Calculated properties

Within BEEF-vdW, Mn2FeMoO6 in R3 (remark: doubtful) is found to have a density of states within about 0.4 eV of the Fermi level of 0.604 states/eV per atom, a spin polarisation near the Fermi level of -45.25 % and a largest spin moment on one atom of 3.817 μB. Measurements on Mn2FeMoO6 (R3) find an ordered moment of 3.8 μB (for Mn, 10 K, powder neutron diffraction).
Within PET-OMat-S (machine-learned potential), the Bi_Ca defect in calcium oxide (1 out of 16) is found to have a substitution energy of 5.5 eV.
A neutral Nb vacancy in a sheet of NbMoSe4 (36-atom cell, from the pure elements) was studied in optB88-vdW (remark: doubtful: it includes the strain energy of another functional's geometry), where its formation energy equals 5.3 eV.
Within PET-OMAD-S (machine-learned potential), the Ga_Ge defect (site 2 of 3) in Au3PdLa2Ge4 in P-4m2 (1 out of 16) is found to have a substitution energy of -0.3 eV.
a Co2Mn2SiGe(11-20) slab in P-6m2 (slab thickness = 6.0 Å) was studied in DFT-r2SCAN, where its calculated band gap equals 0.0 eV.
Within DFT-r2SCAN, the V_Cu^{×} defect in Al4Cu2Ni in I4/mmm (simulation box of 28 atoms) is found to have a density of states within about 0.4 eV of the Fermi level of 0.251 states/eV per atom.
Within DFT-HSE06, Ag3TeSe3Br in R3m is found to have a calculated widest gap near the Fermi level of 1.646 eV and a calculated gap between filled and empty levels of 1.646 eV.
Within HSE12s, a neutral Au vacancy (site 2 of 5) in Mg2Au9 in P-1 (33-atom cell) is found to have a density of states within about 0.4 eV of the Fermi level of 0.233 states/eV per atom.
KNaNb2O6 in P4/mmm was studied in MN12-SX, where its calculated band gap equals 3.2 eV.
Within DFT (LDA), Ni substituting for Ru in Ti3Ru in Cmcm (1 in 8) is found to have a density of states within about 0.4 eV of the Fermi level of 1.068 states/eV per atom.
Within DFT-PBEsol, AlPt2Co3 in P4/mmm is found to have a calculated band gap of 0.0 eV.
The (110) surface of Sr3Zn2Sn4 in C2/m (8.7 Å film) was studied in r2SCAN+D3(BJ)-ATM, where its surface energy equals 0.7 J/m2.